{"formula": "arsenopyrite-type RuSbTe", "sg": "P21/c", "case": "neutral Te vacancy, Te-rich", "xc": "r²SCAN+rVV10", "E_f [eV]": 4.2}
{"formula": "CuMg3Rh2", "sg": "P-3m1", "xc": "r²SCAN+rVV10", "total magnetic moment per atom [Bohr magnetons per atom]": 0.0}
{"formula": "Ga2Mn3O8", "sg": "C2/m", "xc": "r²SCAN+U+rVV10", "cell volume per atom [Å³/atom]": 11}
{"formula": "Cu2NiO5Si", "sg": "C2/m", "case": "gap: HSE06, wavelength: 589, thickness: 500", "xc": "r²SCAN+U", "theoretical EP at the smallest direct gap [eV]": 0.02}
{"formula": "Si3Ti3V2", "sg": "P63/mcm", "xc": "DFT (r2SCAN)", "B0 [GPa]": 161}
{"formula": "orthorhombic calcium metagermanate perovskite", "xc": "DFT (r2SCAN)", "cell volume per atom [Å³/atom]": 10, "measured": "volume = 10.32 Å³/atom (diffraction)"}
{"formula": "Na5Np3O12", "sg": "P-62m", "xc": "DFT (r2SCAN)", "remark": "the magnetic order is undecided", "highest magnetic moment on any atom [μ_B]": 0.62, "saturation magnetization [T]": 0.00, "spin polarization ratio at the Fermi energy (absolute value) [%]": 0.00, "energy of the lowest non-ferromagnetic order relative to the ferromagnetic state [meV per magnetic atom]": -1}
{"formula": "Cu2InBS4", "sg": "I-4", "xc": "r²SCANh", "theoretical electronic band gap [eV]": 2.3}
{"formula": "Ba7Cu24MgO32", "sg": "Cm", "xc": "r²SCAN+U", "cell volume per atom [Å³/atom]": 14}
{"formula": "HfNTi2", "sg": "C2/m", "xc": "DFT (r2SCAN)", "B0 [GPa]": 154}
{"formula": "As3H2NaO9", "sg": "P-1", "xc": "DD-r²SCANH with spin-orbit coupling", "DD-r2SCANH minimum direct gap minus fundamental gap [eV]": 0.01}
{"formula": "AsGa3O7", "sg": "R3m", "xc": "r²SCANh", "theoretical electronic band gap [eV]": 4.5}